Computed values

When LaCo2B2 (space group I4/mmm) (-3% biaxial strain in the (001) plane) is calculated with DFT-r2SCAN (remark: without LO-TO splitting), the highest zone-center phonon is 636 cm⁻¹. We ran vdW-DF-C09 on Ba4Cu (space group Pm-3m) and found that its lowest optical phonon at the zone centre (negative if imaginary) is 29.71 cm⁻¹. When LaYV₂O₈ (space group I4̄) is calculated with DFT-PBEsol, the longitudinal speed of sound in a polycrystal is 6.491 km/s, the transverse speed of sound in a polycrystal is 3.240 km/s and the elastic Debye temperature is 467.6 K. When BiTlF₆ (space group R3̄) is calculated with DFT-HSE06, the calculated band gap is 3.5 eV. When AcKSe₂ (space group R3̄m) is calculated with DFT-r2SCAN, the density is 5.076 g/cm³, the mean distance to the nearest neighbour is 3.200 Å, the lattice constant a is 4.576 Å, the lattice constant c is 22.95 Å and the mean distance from the K site to its 6 nearest neighbours is 3.401 Å. We ran DFT-HSE06 on NbPS (space group Immm) and found that its calculated band gap is 0.0 eV. When NbPS (Immm) is measured, the band gap is 0 eV (a metal, no gap). We ran DFT (LDA) on Ti₂SiC (space group P4/mmm) and found that its volume is 13 Å³ per atom. When Hg₆S₅Se (space group R3m) is calculated with DFT-r2SCAN, the volume is 27 Å³ per atom. When Ca₃Sc₄O₉ (space group R3) is calculated with DFT-PBEsol, the volume is 13 Å³ per atom. When HfNbC (space group R3m) (keeping the TiNbC lattice) is calculated with DFT-r2SCAN, the mean distance to the nearest neighbour is 2.158 Å and the mean distance from the Hf site to its 3 nearest neighbours is 2.205 Å. When aluminum monoselenide (space group R3̄m) is calculated with r2SCAN+D3(BJ), the volume is 25 Å³ per atom. When ilmenite-type calcium stannate (+2% biaxial (0001) strain at constant perpendicular cell length) is calculated with DFT-r2SCAN, the static dielectric constant is 11. Experiment gives unstrained CaSnO3 (perovskite, Pnma) a static permittivity of 14 (ceramic, 293 K, at 1 MHz).